First-principles data

formula; symmetry; case; theory; remark; result; lab value
Ge4S2SeTe; Cm; +3% uniaxial strain along [001]; PBE; doubtful: the gap is so narrow that the bands may be inverted; m_e* 0.17 mₑ; -
HfSn3O8; I-42m; at 2.5 GPa; r2SCAN; -; m_e* 0.26 mₑ; -
Al2PBi; P3m1; -; PET-OMat-S (machine-learned potential); without LO-TO splitting; highest optical phonon frequency at Γ 412 cm⁻¹; -
cubic VAg₃; Pm3̄m, cubic; uniaxial [111] strain of -0.5%; PBE; -; V/N 17.6 Å^3/atom; -
orthorhombic In₂GaSb₂As; Imm2, orthorhombic; -; PBEsol; -; lowest optical phonon frequency at Γ (imaginary shown as negative) 36.06 cm⁻¹; -
rhombohedral K₄AlTaCl₁₂; R3̄m, rhombohedral; -; MACE-MPA-0 (machine-learned potential); doubtful: it relaxed to a cell whose proportions differ from the given one's by over 8%; lowest optical phonon frequency at Γ (imaginary shown as negative) -43.31 cm⁻¹; -
rhombohedral BiScO₃; R3m, rhombohedral; -; PBE; -; computed minimum direct band gap 3.430 eV; -
monoclinic KLaAl₂As₂; Pm, monoclinic; -; PBE+D4; -; V/N 31.0 Å^3/atom; -
MgPbO2; P4mm; -; PBE0@PBE; -; computed minimum direct band gap 3.919 eV; -
A-La₂O₃; -; -; r2SCAN; -; V/N 16.5 Å^3/atom; La2O3 (Ia-3): volume = 18.62 Å³/atom (diffraction)
monoclinic IrNi₃GeSi₃; Pm, monoclinic; -; PBE; -; formation enthalpy -0.48 eV atom⁻¹; -
In2Al2P3As; R3m; -2.4% biaxial strain in the (0001) plane; GFN1-xTB (tight binding); -; "strain energy per atom 11.27 meV per atom; avg. in-plane stress (+ = tension) -3.259 GPa"; -
orthorhombic CePtSi₂; Cmcm, orthorhombic; -; PBE; -; "spin polarization around the Fermi energy 53.98 %; maximum spin magnetic moment on a single atom 0.341 Bohr magnetons"; ordered moment = 0.45 μB (for Ce, averaged over a spin-density wave, at 0.3 K, by neutron diffraction, on a polycrystal)
tetragonal YOCl; P4/nmm, tetragonal; -; HSE06; -; computed minimum direct band gap 6.531 eV; -
monoclinic TaNbN₂; C2, monoclinic; uniaxial [100] strain of -3.6%; PBE; -; V/N 10.7 Å^3/atom; -
ε-InSe; -; -; PET-MAD-S 1.6+D3(BJ) (machine-learned potential); -; V/N 29.3 Å^3/atom; -
hexagonal KSrCO₃F; P6̄m2, hexagonal; uniaxial [0001] strain of +0.75%; PBEsol; -; "strain energy per atom 0.176 meV per atom; σ (uniaxial, tension positive) 0.733 GPa"; -
GaBP2; P-4m2; at 5 GPa; PET-OMat-S (machine-learned potential); -; V/N 15.3 Å^3/atom; -
orthorhombic VWSe₄; Cmmm, orthorhombic; -; LDA; -; net magnetization 0.05 μ_B/atom; -
tetragonal Ba₃Ru₂O₇; I4/mmm, tetragonal; -; SevenNet-0 (machine-learned potential); without LO-TO splitting; highest optical phonon frequency at Γ 506 cm⁻¹; -
tetragonal BaSrHf₂O₆; I4̄2m, tetragonal; (110) in-plane biaxial strain of +2%; PBE; -; "strain energy per atom 11.62 meV per atom; avg. in-plane stress (+ = tension) 6.345 GPa"; -
monoclinic Li₄ZrCO₆; C2, monoclinic; -; r²SCAN+rVV10; -; formation enthalpy -2.37 eV atom⁻¹; -
trigonal TiPtSe₄; P3̄m1, trigonal; -; PBE; doubtful: it includes the strain energy of another functional's geometry; formation enthalpy -0.71 eV atom⁻¹; -
hexagonal LaHg₂; P6/mmm, hexagonal; -; PBEsol; -; lowest optical phonon frequency at Γ (imaginary shown as negative) 46.56 cm⁻¹; -